Simulation summary

We ran HSE on ordered AlP0.5As0.5 (P-4m2) and found that its calculated smallest direct gap is 2.247 eV.
When a nanosheet of InS (indium(II) sulfide) is calculated with HSE, the calculated smallest direct gap is 2.671 eV.
We ran PBEsol+D3 on berndtite (stannic sulfide) (P-3m1) and found that its calculated smallest direct gap is 1.397 eV. As measured, it has a smallest direct gap of 2.88 eV (CdI2 type (C6), direct transition, optical absorption).
When CaZn2P2 (P-3m1) (-2% biaxial strain in the (0001) plane) is calculated with PBEsol0, the calculated smallest direct gap is 2.738 eV.
When a nanosheet of CuBr (copper monobromide) (on the lattice of CuI) is calculated with GFN1-xTB (tight binding), the calculated smallest direct gap is 3.538 eV.
When Al3B4N7 (Cm) (at 6 GPa) is calculated with HSE06@PBE, the calculated smallest direct gap is 4.276 eV.
When ordered W0.25Mo0.75Se0.5Te1.5 (Cm) (-1.5% uniaxial strain along [010], other dimensions held) is calculated with rev-vdW-DF2, the calculated smallest direct gap is 0.900 eV.
When ZrSn3S8 (R-3m) (+1.6% uniaxial strain along [0001]) is calculated with AM05, the calculated smallest direct gap is 0.635 eV.
When Mo4SSe7 (P3m1) (-2% biaxial strain in the (0001) plane) is calculated with rev-vdW-DF2, the calculated smallest direct gap is 1.174 eV.
We ran HSE06+D3(BJ)-ATM on Ga5AlN6 (P3m1) and found that its calculated smallest direct gap is 3.447 eV.
When a nanosheet of ZrNCl (zirconium chloronitride) (+1.5% uniaxial strain in its plane, at right angles to a shortest lattice vector) is calculated with PBE0@PBE, the calculated smallest direct gap is 4.060 eV.
When TiSi4C5 (R3m) is calculated with GFN1-xTB (tight binding), the calculated smallest direct gap is 0.901 eV.
We ran HSE06@PBE on GeSi2 (Imm2) (+0.8% biaxial strain in the (001) plane) and found that its calculated smallest direct gap is 1.621 eV.
We ran HSE on H2GeMoO6 (R-3) and found that its calculated smallest direct gap is 2.913 eV.
When black zinc diphosphide is calculated with rev-vdW-DF2, the calculated smallest direct gap is 0.727 eV. Experiment gives it a band gap of 1.6 eV (beta, monoclinic, exciton optical spectroscopy).
When Cs2PbSnI6 (P4/mmm) is calculated with GGA-PBE, the calculated smallest direct gap is 0.872 eV. When CsPb0.5Sn0.5I3 (alloy, Pnma) is measured, the band gap is 1.34 eV (film, optical absorption).
When a nanosheet of ordered Zr0.5Ti0.5Se2 (+1% biaxial strain in its plane) is calculated with HSEsol, the calculated smallest direct gap is 0.432 eV.
When cubic perovskite caesium lead triiodide is calculated with GW (G0W0 from PBE), the calculated smallest direct gap is 1.901 eV.
We ran optB86b-vdW on PbHfO3 (lead hafnium oxide) (Amm2) and found that its calculated smallest direct gap is 2.875 eV. In the lab, PbHfO3 (perovskite, Pbam) shows a band gap of 3.4 eV (optical measurement).
When ordered Mg0.5Cd0.5WO4 (P2) is calculated with GGA-PBE, the calculated smallest direct gap is 3.236 eV.
We ran HSE06+D3(BJ) on InGaO3 II and found that its calculated smallest direct gap is 3.474 eV. Experiment gives InGaO3 (β-Ga2O3 type, C2/m) a band gap of 3.3 eV (approximate).
We ran LDA on Zn2SiO4 (zinc orthosilicate) (I-42m) and found that its calculated smallest direct gap is 3.246 eV. In the lab, Zn2SiO4 (willemite, R-3) shows a band gap of 5.4 eV.
We ran AM05 on willemite-II trisilicon tetranitride and found that its calculated smallest direct gap is 4.045 eV. When Si3N4 (γ, spinel, Fd-3m) is measured, the band gap is 5.05 eV.
When thallium indium sulfide-II is calculated with HSE06@PBE, the calculated smallest direct gap is 1.672 eV. Experiment gives TlInS2 (monoclinic layered, C2/c) a smallest direct gap of 2.28 eV (300 K, optical measurements).